{"compound": "Li2O", "space_group": "Fm-3m", "system": "+4.5% uniaxial strain along [001], other dimensions held", "method": "PET-OMAD-S (machine-learned potential)", "remark": "without LO-TO splitting", "highest zone-center phonon [cm⁻¹]": 534, "expt.": "unstrained Li2O (antifluorite, Fm-3m): highest zone-centre phonon = 520 cm⁻¹ (powder, Raman spectroscopy)"}
{"compound": "hexagonal V₂GaC", "space_group": "P6₃/mmc", "method": "PBEsol", "remark": "without LO-TO splitting", "highest zone-center phonon [cm⁻¹]": 726}
{"compound": "orthorhombic In₄N₃As", "space_group": "Pmm2", "method": "PET-OMAD-S (machine-learned potential)", "remark": "without LO-TO splitting", "highest zone-center phonon [cm⁻¹]": 525}
{"compound": "orthorhombic La₂AgSi", "space_group": "Pmmm", "method": "PBEsol", "remark": "without LO-TO splitting", "highest zone-center phonon [cm⁻¹]": 239}
{"compound": "tetragonal RuIr₂Cu", "space_group": "P4/mmm", "method": "PET-OMat-S (machine-learned potential)", "remark": "without LO-TO splitting", "highest zone-center phonon [cm⁻¹]": 230}
{"compound": "orthorhombic Na₂LiTlI₄", "space_group": "Cmmm", "system": "biaxial ε_∥ = -1%, (010) plane", "method": "r2SCAN", "remark": "without LO-TO splitting", "highest zone-center phonon [cm⁻¹]": 200}
{"compound": "CdZnSSe", "space_group": "P3m1", "system": "-2.4% biaxial strain in the (0001) plane", "method": "HSE06", "remark": "without LO-TO splitting", "highest zone-center phonon [cm⁻¹]": 338}
{"compound": "trigonal VTi₂SiC₄", "space_group": "P3m1", "system": "constrained to the TaTi₂SiC₄ lattice", "method": "PBEsol", "remark": "without LO-TO splitting", "highest zone-center phonon [cm⁻¹]": 715}
{"compound": "monoclinic K₂Tl₃InCl₆", "space_group": "C2", "method": "PBEsol", "remark": "without LO-TO splitting", "highest zone-center phonon [cm⁻¹]": 151}
{"compound": "tetragonal CaIrSn", "space_group": "P4/nmm", "system": "at p = 6 GPa", "method": "HSE06", "remark": "without LO-TO splitting", "highest zone-center phonon [cm⁻¹]": 237}
{"compound": "InAl3P3Sb", "space_group": "Pmm2", "system": "-3% biaxial strain in the (001) plane", "method": "LDA", "remark": "without LO-TO splitting", "highest zone-center phonon [cm⁻¹]": 448}
{"compound": "L10 MnNi", "space_group": "P4/mmm", "method": "SOGGA11", "remark": "without LO-TO splitting", "highest zone-center phonon [cm⁻¹]": 234}